DFT results

| formula | symmetry | system | functional | remark | result | measured |
|---|---|---|---|---|---|---|
| KLi₄NbO₅ | P1̄ | +3% biaxial strain in (001), no Poisson relaxation | DFT-PBEsol | doubtful | conduction-band effective mass 3.30 mₑ | - |
| Mo₅As₄ | I4/m | [100], [001] shear strain component = +2.25% | DFT-PBEsol | - | avg. NN distance r_NN 2.510 angstrom; shortest bond length from Mo to its first coordination sphere 2.479 angstrom; largest Mo–ligand distance in the first coordination shell 2.795 angstrom | - |
| WMoSe₄ | P6̄m2 | - | GW (G₀W₀@PBEsol) | - | calculated direct band gap 1.762 eV | WMoSe4 (alloy, P63/mmc): smallest direct gap = 1.6 eV (80 K, reflectance) |
| La₃Ti₂AlO₉ | P4/mmm | +2% biaxial strain in (100), no Poisson relaxation | DFT-PBEsol | - | electronic DOS in a window of about ±0.4 eV centered on the Fermi energy 0.355 states/eV per atom; E_strained − E_unstrained 13.09 meV per atom; mean in-plane stress σ_∥ (positive = tensile) 8.588 GPa | - |
| Al2Ga2P3As | Pm | +1.6% uniaxial strain along [100], other dimensions held | DFT-PBEsol | - | m_h* (harmonic average over directions) 0.285 mₑ; E_strained − E_unstrained 2.707 meV per atom; tension-positive uniaxial stress 2.679 GPa | - |
| TaPbSe₂ | P6̄m2 | -1% [112̄0] uniaxial strain | DFT (r2SCAN) | - | frequency of the lowest Γ-point optical mode (negative values denote imaginary frequencies) 21.83 cm⁻¹ | - |
| ZrSnO4 | C2 | - | DFT-PBEsol | - | mean atomic volume 25 Å³/atom | - |
| MnSe | R-3m | - | hybrid DFT (HSE06) | - | maximum site-projected spin moment 4.454 Bohr magnetons | - |
| MgZnSiO₄ | C2/m | - | GLLB-SC | doubtful | m_h* (harmonic average over directions) 3.982 mₑ | - |
| Pb2ZrTiO6 | P4/mmm | - | r2SCAN+rVV10 | - | calculated direct band gap 2.019 eV | - |
| ZrTaSi₄ | F222 | - | PET-OMat-S (machine-learned potential) | - | bulk modulus 150 GPa | - |
| Pb5S2Se3 | R-3m | - | DFT (LDA) | - | mean atomic volume 27 Å³/atom | - |
| Cu₂InGaO₄ | P3̄m1 | -1% [0001] uniaxial strain | DFT-PBEsol | - | average transverse strain 0.420 % | - |
| SrSc₂B₂O₇ | R32 | - | DFT (r2SCAN) | - | ΔH_f -3.2 eV atom⁻¹ | - |
| CoNi₂Fe₃ | P3m1 | - | EAM (force field) | - | frequency of the lowest Γ-point optical mode (negative values denote imaginary frequencies) 124.9 cm⁻¹ | - |
| LiCu₃O₂ | R3̄m | - | DFT-PBEsol | doubtful | low-frequency dielectric constant 16 | - |
| Mn₂PtGa | Pmmm | - | DFT-PBEsol | - | mean atomic volume 14 Å³/atom | - |
| Ga₃Al₅N₃As₅ | Cm | - | DFT-PBEsol | - | mean atomic volume 18 Å³/atom | - |
| InGaO₃ | P6₃/mmc | biaxially strained by +0.8% in the (0001) plane | DFT (r2SCAN) | - | conduction-band effective mass 0.22 mₑ | - |
| GeSi₉ | R3m | - | Tersoff (force field) | without LO-TO splitting | ω_max(Γ) 530 cm⁻¹ | - |
| GeBrI | - | 2D form | DFT-PBEsol | doubtful | IP 6.3 eV | - |
| InTe | - | 2D form | DFT-PBE | - | calculated direct band gap 1.455 eV | - |
| WSSe | - | 2D form, in the TiSSe lattice | DFT-PBE | doubtful | IP 5.5 eV | - |
| cubic BaF₂ | - | - | DFT-PBEsol | without LO-TO splitting | ω_max(Γ) 246 cm⁻¹ | highest zone-centre phonon = 240.9 cm⁻¹ (fluorite, single crystal, 300 K, Raman spectroscopy) |